First-principles data

| crystal | symmetry | system | theory | result | expt. |
|---|---|---|---|---|---|
| KCo2P2 | I4/mmm | wavelength: 633, thickness: 10 | r2SCAN, for the best-conducting or the mean polarisation | lowest plasmon energy (best-conducting or mean polarization) 14.94 eV | - |
| Fe2Mn2Se5 | No. 82 | - | DFT (r2SCAN) | D_calc 3.72 g/cm³; cohesion energy 3.75 eV atom⁻¹ | - |
| Os2YO6 | No. 11 | - | DFT (r2SCAN) | ΔE_f -1.88 eV atom⁻¹ | - |
| Gd2IrTl2 | Pn-3m | - | DFT (r2SCAN) | magnetic moment per atom 0.00 μB/atom | - |
| EuWON2 | P4/mmm | - | DFT (r2SCAN) | G 137 GPa; modulus of elasticity in tension 348 GPa | - |
| tetragonal scheelite ReTlO4 | - | ISPIN = 1 | hybrid DFT (HSE06) | theoretical minimum direct energy gap 4.69 eV; D_calc 6.45 g/cm³ | ReTlO4 (phase not stated): density = 6.89 g/cm³ |
| CrCoI4 | No. 18 | - | a test of r2SCAN+U+rVV10's magnetic order (no splitting calculated) | mean altermagnetic spin-splitting energy calculated with the HSE06 hybrid functional 0.000 eV | - |
| C14 Fe2Sc | No. 194 | - | DFT (PBE) | volume per atom 14.0 Å³/atom | Fe2Sc (Fd-3m): volume = 14.53 Å³/atom (diffraction) |
| PdZrGe | No. 62 | - | DFT (r2SCAN) | D_calc 8.73 g/cm³; energy relative to competing phases -154 meV atom⁻¹; cohesion energy 5.51 eV atom⁻¹; D(E_F) 0.06 per eV per atom | - |
| LuBi3O4Se2 | Amm2 | - | an optimally tuned hybrid (PBE-based, with a spin-orbit correction) | theoretical difference between the minimum direct gap and the fundamental gap with the optimally tuned hybrid functional 0.43 eV | - |
| Ti3ScCN3 | No. 221 | - | DFT (r2SCAN) | bulk elastic modulus 268 GPa | - |
| CrCuF6 | No. 2 | - | hybrid DFT (HSE06) | magnetic moment per atom 0.38 μB/atom | - |